Computed values

Formula & Space group & System & Theory & Remark & Aggregate shear-wave velocity V_S [km s⁻¹] & Elastic-constant Debye temperature T_D [K] & measured \\
\hline
ZnSe & - & uniaxially strained by -1.6% along [001] & PBEsol & - & 2.305 & 273.1 & unstrained ZnSe (F-43m): transverse speed of sound = 2.46 km/s; unstrained ZnSe (cubic, F-43m): Debye temperature = 270 K (single crystal) \\
Na5LiS3 & Imm2, #44 & - & PBEsol & - & 2.823 & 336.0 & - \\
KNa3H4 & Pm-3m & - & PET-OMAD-S (machine-learned potential) & - & 3.250 & 421.4 & - \\
Li3Cu & Pm-3m, #221 & - & PET-OMAD-S (machine-learned potential) & - & 2.248 & 304.2 & - \\
GaBP2 & R3m, #160 & uniaxially strained by +4.5% along [11-20] & PBEsol & - & 4.483 & 584.1 & - \\
Ga2InP3 & P3m1, #156 & - & PBEsol & - & 3.147 & 372.7 & - \\
Zn2SSe & P3m1 & +1.6% biaxial strain in the (0001) plane & PBEsol & - & 2.525 & 303.4 & - \\
ordered Mg3Sb1.5As0.5 & Cm, #8 & - & PBEsol & - & 1.917 & 220.7 & - \\
Na & P63/mmc & - & PBEsol & doubtful & 1.546 & 156.2 & Debye temperature = 159 K (hcp, calorimetric); Na (Im-3m): transverse speed of sound = 1620 m/s \\
Y3MgTl2 & P-3m1, #164 & - & PET-OMAD-S (machine-learned potential) & - & 1.862 & 209.1 & - \\
Ca3PbS4 & Pm-3m, #221 & - & PET-OMAD-S (machine-learned potential) & - & 2.927 & 338.5 & - \\
ordered Sr0.25Ca0.75Te & Pm-3m, #221 & - & PET-OMAD-S (machine-learned potential) & - & 2.261 & 233.5 & - \\
collapsed tetragonal CaFe2As2 & - & - & PBEsol & - & 3.259 & 428.5 & Debye temperature = 267 K (single crystal, calorimetric, relaxation calorimetry) \\
ordered CdTe0.75Se0.25 & Cm, #8 & - & PBEsol & - & 1.536 & 160.9 & - \\
RbAg3Br4 & Pm-3m, #221 & - & PBE & - & 1.284 & 139.8 & - \\
Ta3V & Fm-3m & - & PET-OMAD-S (machine-learned potential) & - & 1.246 & 165.4 & - \\
AlInP2 & P-4m2 & - & PBEsol & - & 3.199 & 375.1 & - \\
ordered AlSb0.5As0.5 & P-4m2, #115 & - & PET-OMAD-S (machine-learned potential) & - & 2.844 & 318.2 & - \\
CrMo3 & Fm-3m, #225 & - & PET-OMAD-S (machine-learned potential) & - & 2.993 & 411.9 & - \\
tetragonal PbTiO3 & P4mm & at 20 GPa & PBEsol & doubtful & 3.272 & 490.3 & PbTiO3 (P4mm) at ambient pressure: Debye temperature = 337 K (polycrystal, calorimetric, specific heat) \\
ordered ScSb0.25P0.75 & Pm-3m, #221 & - & PET-OMAD-S (machine-learned potential) & - & 3.518 & 430.9 & - \\
YScSb2 & P4/mmm, #123 & - & PBEsol & - & 2.524 & 279.6 & - \\
ordered Al0.5Ga0.5Sb & P-4m2, #115 & - & PET-OMAD-S (machine-learned potential) & - & 2.380 & 256.8 & - \\
TaTiAl6 & Cmmm & - & PET-OMAD-S (machine-learned potential) & - & 4.112 & 540.6 & - \\